Calculated properties

With PET-MAD-S 1.6 (machine-learned potential), we obtain for Bi2O2Se (bismuth oxyselenide) (I4/mmm) (-3% biaxial strain parallel to (110)) a V/N of 17.8 Å³/atom. Experimentally, unstrained Bi2O2Se (I4/mmm) has a volume of 18.49 Å³/atom (diffraction). With PET-OMat-S (machine-learned potential), we obtain for NiPdCu8In2 (Immm) a V/N of 13.7 Å³/atom. Calculations on Ge3C (P3m1) (-1.6% biaxial strain parallel to (10-10)) with PBEsol yield a V/N of 16.6 Å³/atom. With PBEsol, we obtain for ScPdNiGa (F-43m) a V/N of 14.5 Å³/atom. With PET-OMat-S+D3(BJ) (machine-learned potential), we obtain for AlBr2I (P-1) a V/N of 37.2 Å³/atom. With HSE06, we obtain for In6P4SbAs (Cm) a V/N of 27.6 Å³/atom. Calculations on Al4P3As (P-4m2) (+2% biaxial strain in the (001) plane) with MACE-MPA-0 (machine-learned potential) yield a V/N of 21.6 Å³/atom. With PET-OMAD-S (machine-learned potential), we obtain for arsenopyrite iron arsenic sulfide (under 1.5 GPa pressure) a V/N of 13.8 Å³/atom. Experimentally, FeAsS (P21/c) at ambient pressure has a volume of 14.62 Å³/atom (diffraction). Calculations on NbMo3CN3 (P3m1) with r2SCAN+SOC yield a V/N of 10.3 Å³/atom. With r2SCAN, we obtain for CuNiSb (P4/nmm) a V/N of 15.4 Å³/atom. With r2SCAN+rVV10, we obtain for Mo2ReSSe5 (Cm) a V/N of 20.0 Å³/atom. Calculations on Zr6ScGa2N3 (C2/m) with r2SCAN+rVV10 yield a V/N of 16.6 Å³/atom. With PBEsol, we obtain for half-Heusler NbRhSn a V/N of 19.2 Å³/atom. In experiments on NbRhSn (F-43m), the volume is 19.21 Å³/atom (diffraction). With r2SCAN+D3(BJ), we obtain for AlBAs2 (P-4m2) (+1.5% biaxial strain parallel to (001)) a V/N of 18.2 Å³/atom. Calculations on Cu2HgPbTe4 (I-42m) with r2SCAN+SOC yield a V/N of 31.0 Å³/atom. Calculations on ZrAuGa (P-6m2) with HSE06 yield a V/N of 18.5 Å³/atom. With HSE06, we obtain for NiAs-type IrSn a V/N of 19.2 Å³/atom. Experimentally, it has a volume of 19.05 Å³/atom (diffraction). Calculations on Mg2Pd (P-3m1) with r2SCAN yield a V/N of 17.3 Å³/atom. With HISS+SOC, we obtain for In3AlSb4 (P3m1) a V/N of 33.0 Å³/atom. With WC, we obtain for hexagonal diamond silicon (P6_3/mmc) (+1.5% biaxial strain parallel to (10-10)) a V/N of 20.5 Å³/atom. In the lab, unstrained Si (Fd-3m) shows a volume of 20.02 Å³/atom (diffraction). Calculations on MgBi2Te4 (R-3m) with GFN1-xTB (tight binding) yield a V/N of 27.2 Å³/atom. With PBEsol, we obtain for RbCd4P2As (R-3m) (+0.5% biaxial strain parallel to (0001)) a V/N of 25.3 Å³/atom. Calculations on CrNi4 (I4/m) with HSE06 yield a V/N of 10.4 Å³/atom. Calculations on In3AlN4 (P-43m) (+2% biaxial strain in the (001) plane) with r2SCAN yield a V/N of 14.3 Å³/atom.